First-principles data

1. K<sub>2</sub>Mo<sub>2</sub>O<sub>7</sub> in P-1, #2: revPBE (remark: it relaxed far from the starting structure) volume 19 A^3/atom; vs expt.: volume 15.79 Å³/atom (diffraction)
2. wurtzite MgTe in P6<sub>3</sub>mc, #186: PBE0 calculated smallest valence-to-conduction band separation at the same k-point 3.95 eV; vs expt.: band gap 3.49 eV (β, wurtzite, direct)